## La₂Ir [Pnnm]
MACE-MPA-0 (machine-learned potential) results
mean atomic volume: 34 Å^3/atom

## titania (TiO₂) [Pmmn]
MACE-MPA-0+D3(BJ) (machine-learned potential) results
mean atomic volume: 12 Å^3/atom
experiment: TiO2 (P42/mnm): volume 10.38 Å³/atom (diffraction)

## AuAlI₄ [I4̄]
N12 results
mean atomic volume: 43 Å^3/atom

## RbNaZn₂As₂ [P3̄m1]
GAM results
mean atomic volume: 27 Å^3/atom

## InAl₃P₂SbAs [Amm2], at 1.5 GPa
DFT-r2SCAN results
mean atomic volume: 24 Å^3/atom

## Sc₃GaO₆ [P3̄m1]
DFT-r2SCAN results
mean atomic volume: 12 Å^3/atom

## Mg₄ZnO₅ [Immm]
DFT-r2SCAN results
mean atomic volume: 9 Å^3/atom

## KGeSb [P6₃mc]
r2SCAN-L results
mean atomic volume: 32 Å^3/atom

## Cs2CaClI3 [Immm]
r2SCAN-L results
mean atomic volume: 46 Å^3/atom

## TaIr₂Ga [I4/mmm]
DFT-PBEsol results
mean atomic volume: 15 Å^3/atom

## Cd₃HgS₂Se₂ [R3m]
Stillinger-Weber (force field) results
mean atomic volume: 26 Å^3/atom

## Ti₄RhAu₇ [C2/m]
HISS results
mean atomic volume: 17 Å^3/atom

## Zn₃HgW₂O₈ [P1]
DFT-PBEsol results
mean atomic volume: 14 Å^3/atom

## Sr₂ScAuO₆ [Fm3̄m]
vdW-DF3-opt1 results
mean atomic volume: 13 Å^3/atom

## ScBi₃Se₆ [R3m]
r2SCAN+D3(BJ) results
mean atomic volume: 28 Å^3/atom

## ZrAgSn [I4mm]
DFT-HSE06 results
mean atomic volume: 21 Å^3/atom